cubic dysprosium arsenide DyAs in Fm3̄m; r2SCAN+D4; atomic volume: 24.2 Å3/atom [measured: volume 24.14 Å³/atom (diffraction)]
rhombohedral NiS; optB86b-vdW; total magnetic moment per atom: 0.00 μ_B/atom
hexagonal Ce₃Al intermetallic in P6₃/mmc; r2SCAN0; cell length a: 7.197 Å; lattice constant c: 5.446 Å [measured: a = 7.05, c = 5.462 Å (α, A3)]
Ba2SmInSe5 in Cmc21; optB86b-vdW; atomic volume: 29.9 Å3/atom [measured: volume 29.67 Å³/atom (153 K, diffraction)]
AlB2-type TiB₂ in P6/mmm; DFT-PBE; C33: 448 GPa; C44: 258 GPa; C66: 290 GPa [measured: C33 462 GPa (hexagonal), C44 262.6 GPa (single crystal, 300 K), C66 302.7 GPa (resonant ultrasound spectroscopy)]
B2 ScIr in Pm3̄m; r2SCAN+D4; total magnetic moment per atom: 0.00 μ_B/atom
hexagonal yttrium silicide Y₅Si₃ in P6₃/mcm; r2SCAN0; atomic volume: 24.7 Å3/atom
cubic NH₄Cl in P4̄3m; B3LYP; C33: 42.6 GPa; C44: 7.9 GPa; C66: 7.9 GPa
delafossite CuFeO₂; r2SCAN+D4 (remark: the highest polar mode's); TO phonon frequency at Γ: 623 cm^-1
Nb2CAs MAX phase in P63/mmc; revPBE; K0: 199 GPa [measured: bulk modulus 224 GPa (MAX phase)]
cubic Ni₂NbAl intermetallic in Fm3̄m; OFR2; cell length a: 5.933 Å [measured: a = 5.974 Å (Cu2MnAl type)]
orthorhombic VOCl in Pmmn; PBE+U (remark: in its own antiferromagnetic order); total magnetic moment per atom: 0.00 μ_B/atom
B1 CsF; DFT-r2SCAN; computed band-gap energy: 6.09 eV [measured: band gap 9.9 eV]
cubic lanthanum selenide La₃Se₄ in I4̄3d; rVV10; atomic volume: 27.7 Å3/atom [measured: volume 26.45 Å³/atom (diffraction)]
tetragonal LiOH in P4/nmm; DFT-r2SCAN; E_f: -1.63 eV atom⁻¹ [measured: formation enthalpy -484.93 kJ/mol (298.15 K)]
Y-124 (Ba₂YCu₄O₈); B3LYP; cell length a: 3.877 Å; lattice constant b: 28.004 Å; lattice constant c: 3.902 Å [measured: a = 3.871, b = 27.231, c = 3.84 Å (295 K, diffraction, on the paper's own axes)]
D8m V₅Si₃; revPBE; cell length a: 9.438 Å; lattice constant c: 4.753 Å [measured: a = 9.428, c = 4.75 Å (T1, tetragonal)]
demicheleite-(Br) (BiSBr) in Pnma; r2SCAN0; cell length a: 8.320 Å; lattice constant b: 4.065 Å; lattice constant c: 10.154 Å [measured: a = 8.02, b = 4.01, c = 9.7 Å (diffraction, on the paper's own axes)]
fluorite CdF₂ in Fm3̄m; RPBE; optical dielectric constant: 2.81 [measured: electronic permittivity 2.4]
orthorhombic erbium silicide ErSi in Cmcm; BLYP; atomic volume: 21.9 Å3/atom [measured: volume 20.49 Å³/atom (diffraction)]
rocksalt NaBr in Fm3̄m, at the r2SCAN+rVV10 geometry; G0W0 from r2SCAN, plus r2SCAN's shift by spin-orbit coupling; computed smallest direct band-gap energy Eg,dir: 7.14 eV [measured: band gap 7.5 eV (rock-salt, approximate)]
NaMnF3 in Pnma; vdW-DF3-opt2; E_f: -2.62 eV atom⁻¹
titanite-type CaSi₂O₅ in C2/c; B3LYP; atomic volume: 10.2 Å3/atom [measured: volume 10.00 Å³/atom (diffraction)]
monoclinic GaTe in C2/m; r2SCAN+D4; εs: 10.5 [measured: static permittivity 9.66 (monoclinic, in the basal plane)]